GaB5N3P3 (space group Amm2); PBE+D3(BJ); hole mass (harmonic mean over directions): 0.178 m_e
Sc2GaN3 (space group P-3m1), -0.8% uniaxial strain along [11-20]; DFT-PBEsol (remark: without LO-TO splitting); highest zone-center phonon: 651 cm-1
alpha-Ti (space group P63/mmc); DFT-PBE; volume: 17.5 Å³/atom [expt.: volume 17.66 Å³/atom (diffraction)]
In<sub>2</sub>Ga<sub>2</sub>S<sub>3</sub>Se (space group P3m1, No. 156); PBE+D3(BJ); calculated band gap: 0.85 eV
Co<sub>3</sub>Pd (space group P-6m2, No. 187); DFT-PBE; density of states within about 0.2 eV of the Fermi level: 1.034 states/eV per atom; mean Fermi velocity: 2.868 10⁵ m/s; spin polarisation near the Fermi level: -70.19 %; largest spin moment on one atom: 1.781 μB; Drude plasma energy (mean over directions): 5.797 eV; Drude plasma energy (in the basal plane): 6.029 eV
AgTlTe (space group Pnma, No. 62); hybrid DFT (HSE06); calculated band gap: 1.10 eV
SrCuHfO4 (space group I4mm), at 2.5 GPa; DFT-PBEsol; volume: 11.9 Å³/atom
Al2AsSb (space group R3m); LAK; lowest optical phonon at the zone centre (negative if imaginary): 72.04 cm⁻¹
YZn3PAs2 (space group P-6m2); DFT (LDA); lattice constant a: 4.392 Å; lattice constant c: 10.30 Å; density: 4.497 g/cm³; mean distance to the nearest neighbour: 2.368 Å
MnFePtPd9 (space group P3m1); LAK; density of states within about 0.4 eV of the Fermi level: 0.760 states/eV per atom; spin polarisation near the Fermi level: -49.02 %; largest spin moment on one atom: 4.196 μB
MoWS<sub>4</sub> (space group P-6m2, No. 187), -0.8% equibiaxial strain in (0001); DFT (LDA); calculated smallest direct gap: 1.590 eV [expt.: unstrained Mo0.5W0.5S2 (alloy, P63/mmc): smallest direct gap 1.86 eV (300 K, A exciton transition energy, exciton binding not added)]
Ga2AlSb3 (space group C2221); DFT (r2SCAN); transverse speed of sound in a polycrystal: 2.587 km/s; elastic Debye temperature: 277.8 K
CoAg<sub>2</sub>Cu (space group P2/m, No. 10), +1.6% equibiaxial strain in (010); MACE-MPA-0 (machine-learned potential); volume: 15.3 Å³/atom
Ge<sub>2</sub>BiSbS<sub>5</sub> (space group R3m, No. 160); DFT (LDA); lowest optical phonon at the zone centre (negative if imaginary): 37.16 cm⁻¹
Nb2SeC (space group Imm2); DFT-PBEsol; density: 8.085 g/cm³; mean distance to the nearest neighbour: 2.359 Å; lattice constant a: 3.093 Å; lattice constant b: 3.236 Å; lattice constant c: 11.36 Å; mean distance from the Se site to its 6 nearest neighbours: 2.570 Å
Li<sub>3</sub>Zn (space group Fm-3m, No. 225); DFT-PBE; bulk modulus: 24 GPa
CrWCN (space group P3m1, No. 156); DFT-PBEsol; resistivity times mean free path, ρλ (in the basal plane): 9.538 10⁻¹⁶ Ω m²; resistivity times mean free path, ρλ (along c): 7.818 10⁻¹⁶ Ω m²
TaSiC2 (space group P3m1), -1.2% biaxial strain in the (0001) plane; AM05; calculated band gap: 0.00 eV
Sb<sub>2</sub>Se<sub>2</sub>Te, 2D form, biaxial in-plane strain ε = +3%; DFT-PBE; calculated band gap: 0.57 eV
K<sub>2</sub>TeBr<sub>6</sub> (space group Fm-3m, No. 225), under 2 GPa pressure; DFT-PBEsol; hole mass (harmonic mean over directions): 1.318 m_e
Co2Pt2GeSi3 (space group Pm); MACE-MPA-0 (machine-learned potential); volume: 13.8 Å³/atom
Rb<sub>2</sub>YV<sub>5</sub>O<sub>15</sub> (space group Cmmm, No. 65); PBE+U; volume: 12.1 Å³/atom
Zr5Sn3Se (space group P63/mcm); DFT-PBEsol; density of states within about 0.4 eV of the Fermi level: 0.473 states/eV per atom
GaAl<sub>2</sub>PAs<sub>2</sub> (space group P3m1, No. 156), +1.5% equibiaxial strain in (0001); DFT-PBE (remark: without LO-TO splitting); highest zone-center phonon: 416 cm-1
SrCaZr<sub>2</sub>O<sub>6</sub> (space group Fm-3m, No. 225); SCAN; electron effective mass: 0.52 m_e
SrZrCo<sub>4</sub>Ge<sub>4</sub> (space group C2/m, No. 12); SevenNet-l3i5 (machine-learned potential); formation energy: -0.46 eV/atom
LuOF (space group R-3m, No. 166); HSE03; calculated band gap: 6.69 eV
FeBrCl (space group P4/nmm); SCAN; largest spin moment on one atom: 3.620 μB
VSnSe<sub>3</sub>S, 2D form; RPBE (remark: doubtful); work function: 5.28 eV
CuZnSTe (space group R3m, No. 160); MACE-MPA-0 (machine-learned potential); volume: 23.1 Å³/atom
MgC<sub>12</sub>, 2D form, in the CdC<sub>12</sub> lattice; DFT-PBEsol (remark: doubtful: differences from other cells or methods may come from unequal k-meshes, smearings or other settings; without LO-TO splitting); highest zone-center phonon: 1562 cm-1
BaSrHf2O6 (space group P4/mmm), at 5 GPa; DFT-PBE; electron effective mass: 0.48 m_e